{"compound": "ordered RbMo0.5W0.5Cl6", "space_group": "R-3m", "system": "(0001) in-plane biaxial strain of +1.5%", "method": "HSE06", "largest atomic spin magnetic moment [μB]": 0.895}
{"compound": "BeMn2Se2Te", "space_group": "P3m1", "method": "PBEsol+SOC", "remark": "not the ground state", "largest atomic spin magnetic moment [μB]": 4.308, "max. abs. orbital moment on a single atom [μB]": 0.013}
{"compound": "MnO2", "space_group": "I4/m", "method": "optPBE-vdW", "remark": "not the ground state", "largest atomic spin magnetic moment [μB]": 2.755, "experimental value": "MnO2 (P42/mnm): ordered moment 2.34 μB (for Mn)"}
{"compound": "KNp2Te6", "space_group": "Immm", "system": "+3% biaxial strain in the (001) plane, other dimensions held", "method": "vdW-DF2", "remark": "doubtful: the k-mesh, or the interpolation on it, may be too coarse", "largest atomic spin magnetic moment [μB]": 3.446}
{"compound": "K2NaFeBr6", "space_group": "Fm-3m", "method": "mBEEF", "remark": "not the ground state", "largest atomic spin magnetic moment [μB]": 3.951}
{"compound": "Cr2AgS4", "space_group": "Fd-3m", "system": "spins parallel", "method": "HSE06", "largest atomic spin magnetic moment [μB]": 3.022}
{"compound": "OsHBr2Cl4", "space_group": "C2/m", "system": "-3% biaxial strain in the (100) plane", "method": "LDA", "largest atomic spin magnetic moment [μB]": 1.611}
{"compound": "Ti2Fe2Ir2SnAl", "space_group": "P-4m2", "method": "HISS", "remark": "doubtful: the cells may be in different spin or electronic states, so their differences needn't come from the stated change", "largest atomic spin magnetic moment [μB]": 1.016}
{"compound": "YLuTi2O6", "space_group": "P-3m1", "system": "constrained to the YLuAl2O6 lattice", "method": "HSE06", "remark": "doubtful: a missing or small moment may come from starting with too little spin, or none", "largest atomic spin magnetic moment [μB]": 0.000}
{"compound": "NpSO5", "system": "two-dimensional (2D) nanosheet", "method": "r2SCAN", "largest atomic spin magnetic moment [μB]": 1.125}
{"compound": "H4MnAs3NS6", "space_group": "R3", "system": "biaxially strained by +2.25% in the (0001) plane, cell otherwise fixed", "method": "PBEsol", "largest atomic spin magnetic moment [μB]": 4.196, "E(ε) − E(0) [meV atom⁻¹]": 4.006, "average in-plane normal stress (+ tensile, − compressive) [GPa]": 1.568}
{"compound": "ZnMn2TiO6", "space_group": "R3", "system": "(0001) in-plane biaxial strain of -0.75%", "method": "r2SCAN", "largest atomic spin magnetic moment [μB]": 4.129, "E(ε) − E(0) [meV atom⁻¹]": 1.370, "average in-plane normal stress (+ tensile, − compressive) [GPa]": -2.891}